First-principles data

Formula, Space group, System, Theory, Remark, Result, lab value
rock-salt TiC, Fm-3m, -, PET-OMat-S (machine-learned potential), -, formation enthalpy -0.9 eV atom⁻¹, formation enthalpy = -44.1 kcal/mol (298 K)
rhombohedral ordered Sn0.25Si0.75, #160, -3% strain applied along the [0001] axis, SCAN, -, volume 23 Å³/atom, -
orthorhombic GeS, Pnma, +1.2% biaxial strain in the (100) plane, rev-vdW-DF2, -, a 10.51 angstrom; b-axis length 3.729 angstrom; c-axis length 4.329 angstrom; crystallographic density Dx 4.097 g cm⁻³; mean nearest-neighbour (NN) spacing 2.458 angstrom; minimum first-shell coordination distance d_min of Ge 2.458 angstrom, "GeS (orthorhombic layered, Pnma): a = 10.494, b = 3.642, c = 4.305 Å (single crystal, 300 K, single-crystal XRD, on the paper's own axes); unstrained GeS (orthorhombic, Pnma): density = 4.24 g/cm³ (single crystal, calculated from X-ray cell)"
orthorhombic PdAuSn4Sb4, #21, -1.2% strain applied along the [010] axis, MACE-MPA-0 (machine-learned potential), -, volume 26 Å³/atom, -
orthorhombic HfZr2NbO8, #25, under biaxial strain of +2.4% in the (001) plane, DFT (PBE), -, a 3.686 angstrom; b-axis length 3.686 angstrom; c-axis length 10.33 angstrom; crystallographic density Dx 6.883 g cm⁻³; mean nearest-neighbour (NN) spacing 2.090 angstrom; minimum first-shell coordination distance d_min of O 2.071 angstrom, -
orthorhombic FeCo3, #65, under biaxial strain of -1.2% in the (001) plane, revTPSS, -, theoretical bandgap 0.0 eV, -
trigonal Cd2ZnSeTe2, #156, -, MS2, doubtful: it includes the strain energy of another functional's geometry, formation enthalpy -0.4 eV atom⁻¹, -
trigonal ordered MoSe1.5Te0.5, #156, -1% strain applied along the [11-20] axis, PBE+D3(BJ), -, a 3.328 angstrom; c-axis length 12.98 angstrom; crystallographic density Dx 7.463 g cm⁻³; mean nearest-neighbour (NN) spacing 2.557 angstrom; minimum first-shell coordination distance d_min of Se 2.523 angstrom; maximum distance from Se to its first-shell neighbors 2.542 angstrom, -
cubic Nb, #229, -, DFT (PBEsol), -, density of electronic states g(E) within roughly 0.2 eV on either side of the Fermi level 1.475 states/eV per atom; ⟨vF⟩ 5.752 10⁵ m/s; intraband plasma frequency ωp (isotropic average) 9.434 eV; ⟨ρλ⟩ (orientational average) 3.835 10⁻¹⁶ Ω m², "plasma energy = 7.21 eV (from infrared Drude fit, optical), product of resistivity and mean free path = 3.72 10⁻¹⁶ Ω m² (the material constant of Mayadas et al.)"
BeBrCl, Ima2, -1% uniaxial strain along [001], PBE+D3(BJ), -, effective mass of electrons 0.45 m_0, -
monoclinic ordered ZnGe0.5Si0.5N2, #7, under biaxial strain of +0.75% in the (001) plane, HSE06@PBE, -, theoretical lowest direct bandgap 4.161 eV, -
trigonal SnSi5C6, #156, -, GFN1-xTB (tight binding), -, bulk modulus K 201 GPa, -
tetragonal InGa2P3, #119, -3.6% strain applied along the [100] axis, rVV10, -, theoretical lowest direct bandgap 0.888 eV, -
α-Sn, Fd-3m, -, DFT (PBE), -, volume 37 Å³/atom, volume = 34.19 Å³/atom (diffraction)
hexagonal LaIr3Si2, #191, -, rVV10, -, theoretical bandgap 0.0 eV, -
trigonal Li2ThN2, #147, at a pressure of 9 GPa, DFT (r2SCAN), -, volumetric strain -6.534 %, -